{"formula": "KSnAs", "sg": "P63mc", "xc": "GGA-PBEsol", "C33 [GPa]": 39.51, "C44 [GPa]": 15.74, "ν_VRH": 0.245, "polycrystalline longitudinal sound velocity [km s⁻¹]": 3.460, "transverse sound velocity vt of the polycrystalline aggregate [km s⁻¹]": 2.010, "Debye temperature from elastic constants [K]": 211.4}
{"formula": "Al2AsP", "sg": "P3m1", "xc": "GGA-PBEsol", "C33 [GPa]": 158.9, "C44 [GPa]": 33.19, "ν_VRH": 0.280, "empirically predicted hardness HV [GPa]": 6.174, "polycrystalline longitudinal sound velocity [km s⁻¹]": 6.604, "transverse sound velocity vt of the polycrystalline aggregate [km s⁻¹]": 3.653}
{"formula": "KBiS2", "sg": "R-3m", "xc": "GGA-PBEsol", "C33 [GPa]": 64.50, "C44 [GPa]": 26.67, "ν_VRH": 0.254, "polycrystalline longitudinal sound velocity [km s⁻¹]": 3.910, "transverse sound velocity vt of the polycrystalline aggregate [km s⁻¹]": 2.244, "Debye temperature from elastic constants [K]": 248.7}
{"formula": "AsCaMg2Sb", "sg": "P-3m1", "case": "superlattice, 2/2 stacking", "xc": "GGA-PBEsol", "C33 [GPa]": 77.52, "C44 [GPa]": 35.44, "ν_VRH": 0.227, "polycrystalline longitudinal sound velocity [km s⁻¹]": 4.878, "transverse sound velocity vt of the polycrystalline aggregate [km s⁻¹]": 2.900, "Debye temperature from elastic constants [K]": 325.3}
{"formula": "C2Hf2NTi", "sg": "P-3m1", "xc": "r²SCAN", "C33 [GPa]": 523.4, "C44 [GPa]": 200.6, "ħω_p (directional average) [eV]": 5.132, "intraband plasma frequency ωp (E ∥ ab) [eV]": 5.716, "ħω_p,c [eV]": 3.696, "orientation-averaged ρλ product [10⁻¹⁶ Ω m²]": 15.58}
{"formula": "ThCr2Si2-type Co2LaSi2", "sg": "I4/mmm", "xc": "GGA-PBEsol", "C33 [GPa]": 155.4, "C44 [GPa]": 108.9, "ν_VRH": 0.249, "polycrystalline longitudinal sound velocity [km s⁻¹]": 5.965, "transverse sound velocity vt of the polycrystalline aggregate [km s⁻¹]": 3.446, "Debye temperature from elastic constants [K]": 456.2}
{"formula": "PtCoNiAl3", "sg": "P4mm", "xc": "r²SCAN", "C33 [GPa]": 235.7, "C44 [GPa]": 120.5, "ħω_p (directional average) [eV]": 5.111, "intraband plasma frequency ωp (E ∥ ab) [eV]": 5.060, "ħω_p,c [eV]": 5.211, "orientation-averaged ρλ product [10⁻¹⁶ Ω m²]": 12.52}
{"formula": "TiTaAl2", "sg": "P4/mmm", "xc": "GGA-PBEsol", "C33 [GPa]": 208.6, "C44 [GPa]": 121.6, "ħω_p (directional average) [eV]": 5.184, "intraband plasma frequency ωp (E ∥ ab) [eV]": 5.096, "ħω_p,c [eV]": 5.356, "orientation-averaged ρλ product [10⁻¹⁶ Ω m²]": 9.894}
{"formula": "GaN3Sc2", "sg": "I4/mmm", "xc": "GGA-PBEsol", "C33 [GPa]": 370.0, "C44 [GPa]": 154.8, "ν_VRH": 0.220, "polycrystalline longitudinal sound velocity [km s⁻¹]": 8.796, "transverse sound velocity vt of the polycrystalline aggregate [km s⁻¹]": 5.270, "Debye temperature from elastic constants [K]": 788.6}
{"formula": "3R-CuInO2", "xc": "GGA-PBEsol", "C33 [GPa]": 341.1, "C44 [GPa]": 17.97, "ν_VRH": 0.374, "polycrystalline longitudinal sound velocity [km s⁻¹]": 5.369, "transverse sound velocity vt of the polycrystalline aggregate [km s⁻¹]": 2.406, "Debye temperature from elastic constants [K]": 338.9}
{"formula": "β-BeO", "xc": "GGA-PBEsol", "C33 [GPa]": 461.9, "C44 [GPa]": 129.0, "ν_VRH": 0.243, "polycrystalline longitudinal sound velocity [km s⁻¹]": 11.39, "transverse sound velocity vt of the polycrystalline aggregate [km s⁻¹]": 6.638, "Debye temperature from elastic constants [K]": 1138, "experimental value": "BeO (P63mc): longitudinal speed of sound = 11910 m/s (porosity 0.006), transverse speed of sound = 7.11 km/s (isotropic average), Debye temperature = 1173 K; BeO (hexagonal, P63mc): Poisson's ratio = 0.26 (ceramic, 99.5% pure)"}
{"formula": "HfPtRuSi2", "sg": "I-4m2", "xc": "GGA-PBEsol", "C33 [GPa]": 381.1, "C44 [GPa]": 73.91, "ħω_p (directional average) [eV]": 5.009, "intraband plasma frequency ωp (E ∥ ab) [eV]": 4.390, "ħω_p,c [eV]": 6.061, "orientation-averaged ρλ product [10⁻¹⁶ Ω m²]": 13.09}
{"formula": "CMoV", "sg": "I-4m2", "xc": "GGA-PBEsol", "C33 [GPa]": 268.6, "C44 [GPa]": 121.3, "ħω_p (directional average) [eV]": 3.716, "intraband plasma frequency ωp (E ∥ ab) [eV]": 4.279, "orientation-averaged ρλ product [10⁻¹⁶ Ω m²]": 11.52, "basal-plane resistivity scaling figure of merit (ρ0λ) [10⁻¹⁶ Ω m²]": 8.724}
{"formula": "ScGaN2", "sg": "P3m1", "case": "+1% biaxial strain in the (0001) plane", "xc": "GGA-PBEsol", "C33 [GPa]": 166.6, "C44 [GPa]": 60.35, "ΔE vs. the undeformed cell [meV/atom]": 1.626, "mean in-plane stress (negative in compression) [GPa]": 2.190, "ν_VRH": 0.330, "polycrystalline longitudinal sound velocity [km s⁻¹]": 6.988}
{"formula": "ScCuAs2", "sg": "P4/nmm", "xc": "GGA-PBEsol", "C33 [GPa]": 138.5, "C44 [GPa]": 58.17, "ν_VRH": 0.274, "polycrystalline longitudinal sound velocity [km s⁻¹]": 5.254, "transverse sound velocity vt of the polycrystalline aggregate [km s⁻¹]": 2.930, "Debye temperature from elastic constants [K]": 382.3}
{"formula": "NiAs-type NiTe", "sg": "P63/mmc", "xc": "r²SCAN", "C33 [GPa]": 151.8, "C44 [GPa]": 27.20, "ν_VRH": 0.353, "polycrystalline longitudinal sound velocity [km s⁻¹]": 4.240, "transverse sound velocity vt of the polycrystalline aggregate [km s⁻¹]": 2.019, "Debye temperature from elastic constants [K]": 256.7}
{"formula": "BGaP2", "sg": "P-4m2", "xc": "GGA-PBEsol", "C33 [GPa]": 228.2, "C44 [GPa]": 100.7, "ν_VRH": 0.211, "empirically predicted hardness HV [GPa]": 12.68, "polycrystalline longitudinal sound velocity [km s⁻¹]": 7.740, "transverse sound velocity vt of the polycrystalline aggregate [km s⁻¹]": 4.686}
{"formula": "Li2CuSb", "sg": "P63/mmc", "xc": "GGA-PBEsol", "C33 [GPa]": 72.84, "C44 [GPa]": 19.35, "ν_VRH": 0.227, "polycrystalline longitudinal sound velocity [km s⁻¹]": 4.364, "transverse sound velocity vt of the polycrystalline aggregate [km s⁻¹]": 2.594, "Debye temperature from elastic constants [K]": 328.4}
{"formula": "hexagonal diamond Si", "sg": "P6_3/mmc", "case": "4 GPa", "xc": "GGA-PBEsol", "C33 [GPa]": 233.7, "C44 [GPa]": 46.33, "ν_VRH": 0.266, "polycrystalline longitudinal sound velocity [km s⁻¹]": 8.900, "transverse sound velocity vt of the polycrystalline aggregate [km s⁻¹]": 5.022, "Debye temperature from elastic constants [K]": 620.6, "experimental value": "Si (Fd-3m) at ambient pressure: transverse speed of sound = 5.34 km/s; Si (diamond cubic, Fd-3m) at ambient pressure: Poisson's ratio = 0.28 (300 K, (100) orientation); Si (diamond structure, Fd-3m) at ambient pressure: longitudinal speed of sound = 8433 m/s; Si (diamond, Fd-3m) at ambient pressure: Debye temperature = 658 K (below 4 K)"}
{"formula": "BiRbS2", "sg": "R-3m", "xc": "GGA-PBEsol", "C33 [GPa]": 68.89, "C44 [GPa]": 26.71, "ν_VRH": 0.261, "polycrystalline longitudinal sound velocity [km s⁻¹]": 3.710, "transverse sound velocity vt of the polycrystalline aggregate [km s⁻¹]": 2.110, "Debye temperature from elastic constants [K]": 229.9}
{"formula": "α-cristobalite O2Si", "sg": "P4_12_12", "xc": "GGA-PBEsol", "C33 [GPa]": 45.21, "C44 [GPa]": 71.07, "ν_VRH": -0.229, "polycrystalline longitudinal sound velocity [km s⁻¹]": 5.487, "transverse sound velocity vt of the polycrystalline aggregate [km s⁻¹]": 4.226, "Debye temperature from elastic constants [K]": 546.1, "experimental value": "C33 = 42.4 GPa (Brillouin scattering), C44 = 67.2 GPa (Brillouin scattering), Poisson's ratio = -0.16 (α-cristobalite, average over directions), Debye temperature = 475 K (α-cristobalite, calorimetric, low-temperature limit, approximate); O2Si (amorphous): transverse speed of sound = 3.76 km/s; O2Si (amorphous, fused quartz): longitudinal speed of sound = 5.94 km/s (298 K, Brillouin scattering)"}
{"formula": "cooperite (PtS)", "case": "7.5 GPa", "xc": "GGA-PBEsol", "C33 [GPa]": 389.4, "C44 [GPa]": 22.18, "ν_VRH": 0.427, "polycrystalline longitudinal sound velocity [km s⁻¹]": 4.506, "transverse sound velocity vt of the polycrystalline aggregate [km s⁻¹]": 1.608, "Debye temperature from elastic constants [K]": 209.9}
{"formula": "delafossite AgInO2", "xc": "GGA-PBEsol", "C33 [GPa]": 320.7, "C44 [GPa]": 11.13, "ν_VRH": 0.383}
{"formula": "AlIn2P3", "sg": "I-4m2", "xc": "GGA-PBEsol", "C33 [GPa]": 102.0, "C44 [GPa]": 47.29, "ν_VRH": 0.289, "empirically predicted hardness HV [GPa]": 5.429, "polycrystalline longitudinal sound velocity [km s⁻¹]": 5.435, "transverse sound velocity vt of the polycrystalline aggregate [km s⁻¹]": 2.962}